DFT results

PET-OMat-S (machine-learned potential) predicts that PdPt2Rh [P4/mmm, no. 123] has an elastic modulus C44 of 83.96 GPa, a Poisson's ratio ν_H in the Hill approximation of 0.359, a polycrystalline longitudinal elastic wave velocity v_l of 4.306 km/s, a speed of sound (shear waves, polycrystal) of 2.017 km/s and an elastic-constant Debye temperature T_D of 273.5 K. r²SCAN gives Hf2Ti2CN [Pm] an electron-phonon coupling parameter of 0.379 and an electronic mean free path at room temperature of 5.147 nm. mBJ predicts that ordered Mg0.25Cd0.75Te [Pmm2, no. 25] has a computed E_g^dir of 2.051 eV. PBEsol0 gives CdZn3Be2Se2Te4 [C2, no. 5] (uniaxially strained by +2% along [100]) a computed band gap E_g of 2.6 eV. PBEsol predicts that Ba2ZrGeO6 [Fm-3m] has an atomic volume of 13 A^3/atom. r²SCAN gives In3Al4P4Bi3 [R3m, no. 160] (remark: without LO-TO splitting) a highest-frequency Γ mode without LO–TO splitting of 461 cm-1. MVS predicts that Y2Se3 [R-3c, no. 167] has an electron effective mass m* of 0.89 m_0. PBEsol predicts that Al2GaHf [P4/mmm, no. 123] has a lowest ω_opt(Γ) (< 0 if imaginary) of 123.0 cm-1, a phonon-induced electrical resistivity parallel to the basal plane at room temperature of 9.766 micro-ohm cm, a c-axis resistivity due to electron-phonon scattering at room temperature of 9.601 micro-ohm cm, an electron-phonon coupling parameter of 0.447 and an electronic mean free path at room temperature of 9.387 nm. r2SCAN+D3(BJ) predicts that InTi3O [Pm-3m, no. 221] has a computed band gap E_g of 0.0 eV. r2SCAN+SOC gives ZrTiSb [I4mm, no. 107] an atomic volume of 20 A^3/atom. HSE06 gives VNb2C3 [P-3m1, no. 164] a computed band gap E_g of 0.0 eV. SevenNet-0 (machine-learned potential) gives Ca2SiF8 [C2/m, no. 12] an atomic volume of 13 A^3/atom. N12 gives In6BAs7 [R3m] a computed band gap E_g of 0.0 eV. PBEsol predicts that M'-TaYO4 ((010) in-plane biaxial strain of -1%) has a strain-induced change in total energy of 2.701 meV/atom and a mean in-plane normal stress in the tension-positive convention of -3.628 GPa. PBEsol predicts that Al2LaBaGe2 [P-3m1, no. 164] has an atomic volume of 25 A^3/atom. PET-MAD-S 1.6 (machine-learned potential) predicts that Al2Rb2SiGe [Amm2, no. 38] has a highest Gamma-point phonon wavenumber of the calculated cell of 427.3 cm-1. r²SCAN predicts that CuNiLaCa [Amm2, no. 38] (uniaxially strained by -4.5% along [001]) has a density of states N(E) averaged over approximately E_F ± 0.2 eV of 0.712 states/eV per atom, a mean carrier speed at the Fermi energy of 3.550 10⁵ m/s, a strain-induced change in total energy of 5.265 meV/atom and a σ_uniaxial (tensile > 0) of -1.695 GPa. optB88-vdW predicts that tetragonal WO3 [P4/nmm, no. 129] has an atomic volume of 14 A^3/atom. Experiment gives WO3 (P4/nmm) a volume of 13.83 Å³/atom (diffraction). PBEsol predicts that Zn3HgCdS5 [R3m, no. 160] has a computed E_g^dir of 0.800 eV. LDA gives NiIrFe [I4mm, no. 107] a net magnetization of 0.9 μB per atom. PBEsol gives In2Cu2Ag2TiZr [P-4m2, no. 115] (lattice parameters set to ZrTiPd2Cu2In2 values) an electron-phonon resistivity at 300 K of 21 micro-ohm cm. HSE06 predicts that CaH2CdO2Cl2 [P3m1] (remark: doubtful) has a hole effective mass m_h* harmonically averaged over directions of 1.657 m_0. PBEsol predicts that AuCs4Br2Cl [P2/m, no. 10] has an atomic volume of 45 A^3/atom. HSE06 predicts that ordered PbSe0.8Te0.2 [R-3m, no. 166] (at 6 GPa) has a computed band gap E_g of 0.5 eV.